Within r²SCAN+U+rVV10, a (012̄) slab of TlFe(CO₃)(SeO₃) [P1] (remark: may be polar) is found to have a surface energy of 0.43 J/m².

Experimentally, SiO2 (P42/mnm) has a highest zone-centre phonon of 966.2 cm⁻¹ (Raman). SiO2 [I-43m] was studied in a learned potential, harmonic, on a structure that the potential relaxed and DFT didn't, where its lowest optical phonon at Γ (negative if imaginary) by a learned potential equals 92 cm⁻¹, its highest phonon at Γ without the LO shift by a learned potential equals 1225 cm⁻¹, its lowest phonon among the waves that double the cell (negative if imaginary) by a learned potential equals 56 cm⁻¹, its most imaginary phonon (negative, or 0 if there is none) by a learned potential equals 0 cm⁻¹, its top of the phonon spectrum by a learned potential equals 1250 cm⁻¹ and its mean phonon frequency by a learned potential equals 574 cm⁻¹.

KGe₃P₃ [Pbam] was studied in r²SCAN+rVV10, where its bulk modulus equals 31 GPa.

Ta₃CoGe₂C [Fd3̄m] was studied in DFT-r2SCAN (remark: the magnetic order is undecided), where its largest atomic moment equals 0.81 μB, its magnetisation equals 0.11 T, its size of the spin polarisation at Fermi level equals 25 % and its lead of parallel spins over the best other order equals 2.8 meV per magnetic atom.

Within DFT-r2SCAN, the (001) surface of CuZnSi3N5 [P21] is found to have a surface energy of 1.90 J/m².

Within DFT-r2SCAN, K₂InCr₂HfSe₈ [C2] (remark: the magnetic order is undecided) is found to have a magnetic moment of 0.39 μB per atom.

the cesium potassium tin chloride CsK₃Sn₂Cl₈ [P1] was studied in DFT-r2SCAN, where its magnetic moment equals 0.00 μB per atom.

CdZnInAlAs2S2 [P21] was studied in DFT-r2SCAN, where its magnetic moment equals 0.00 μB per atom.

Within RPBE, the (110) surface of Cr2NbO6 [P42/mnm] is found to have an adsorption energy of H by RPBE of -1.09 eV.

Rb3Zn4InF12 [Im-3m] was studied in r²SCAN+rVV10, where its shear modulus equals 40 GPa and its Young's modulus equals 104 GPa.

zirconium digermanide [Fddd] was studied in DFT-r2SCAN, where its mean energy of a set of vacancies equals 2.13 eV.

calcium dialuminate [C2/c] was studied in DFT-r2SCAN, where its calculated band gap equals 4.78 eV.

Ta₂NbCdP₂S₂ [Pmn2₁] was studied in DFT-r2SCAN, where its magnetic moment equals 0.00 μB per atom.

intermetallic Mn₇Ni₈Al₅ [I4/mmm] was studied in DFT-r2SCAN, where its largest atomic moment equals 3.63 μB, its magnetisation equals 0.79 T, its size of the spin polarisation at Fermi level equals 2 % and its lead of parallel spins over the best other order equals -39 meV per magnetic atom.

Measurements on MgS (Fm-3m) find a volume of 17.61 Å³/atom (diffraction). B4 magnesium sulfide was studied in r²SCAN+rVV10, where its volume equals 22.5 Å³ per atom.

an intermetallic NiPd₄Al(131) slab [Cmmm] was studied in DFT-r2SCAN, where its surface energy equals 1.59 J/m².

Within r²SCAN+rVV10, Gd2YO3ClF2 [P-3m1] is found to have a volume of 15.5 Å³ per atom.

Within DFT-r2SCAN, an intermetallic LaPt₃(210) slab [Pm3̄m] is found to have a surface energy of 1.18 J/m².

calcium thiosilicate [Pnma] was studied in DFT-r2SCAN, where its bulk modulus equals 46 GPa.

Within DFT-PBEsol, Y₅Se₂S₅ [C2/m] is found to have a magnetic moment of 0.00 μB per atom.

Within r²SCAN, from the Fermi surface, δ-NiIn [Pm-3m] is found to have a mean plasma frequency of 7.02 eV.

Within DFT-r2SCAN, IrPt3Si2 [Pmn21] is found to have a bulk modulus of 245 GPa.

Within r²SCAN+rVV10, the dysprosium silver telluride DyAg₃Te₃ [R3̄] is found to have a volume of 27.1 Å³ per atom.

Within DFT-r2SCAN, the scandium tantalum tungsten carbide ScTa₂WC₄ [P4/mmm] is found to have a magnetic moment of 0.00 μB per atom.

Experiment gives YAlO3 (perovskite, Pnma) a formation enthalpy of -1813.4 kJ/mol, or -3.7589 eV/atom (298 K). Within DFT-r2SCAN, yttrium orthoaluminate [Ia3̄] is found to have a formation energy of -3.60 eV per atom.

the copper beryllium gallium telluride CuBe₂GaTe₄ [I4̄] was studied in DFT-HSE06, where its calculated least direct gap equals 1.87 eV and its calculated band gap with spin-orbit coupling equals 1.34 eV.

intermetallic Ba₇CuBi₂ [Cmc2₁] was studied in r²SCAN+rVV10, where its density equals 5.19 g/cm³, its cohesive energy equals 3.05 eV/atom and its states at Fermi level equals 0.55 per eV per atom.

KLiCuPO4 [P32] was studied in an optimally tuned hybrid (PBE-based, with a spin-orbit correction), where its calculated excess of the least direct gap over the band gap, by the optimally tuned hybrid equals 0.17 eV.

In experiments on InAs (wurtzite, P63mc), the band gap is 0.48 eV (nanostructure, 10 K, polarized photocurrent spectroscopy) and the band gap is 0.44 eV (nanostructure, 300 K, polarized photocurrent spectroscopy). 2H-indium arsenide was studied in QSGW with the vertex, where its band gap by QSGW with the vertex equals 0.56 eV and its least direct gap by QSGW with the vertex equals 0.56 eV.

Within DFT-r2SCAN, the hafnium niobium carbide Hf₃NbC₄ [Pm3̄m] is found to have a density of 11.56 g/cm³, an energy above competing phases of 9 meV/atom, a cohesive energy of 8.01 eV/atom and a states at Fermi level of 0.19 per eV per atom.

Measurements on NdTaO4 (C2/c) find a volume of 13.12 Å³/atom (diffraction). Within PBE0, NdTaO4 [P21/c] is found to have a volume of 13.2 Å³ per atom.

the lithium iridium oxide LiIr₃O₆ [Pnnm] was studied in DFT-r2SCAN, where its density equals 11.20 g/cm³, its energy above competing phases equals 121 meV/atom, its cohesive energy equals 4.99 eV/atom and its states at Fermi level equals 0.53 per eV per atom.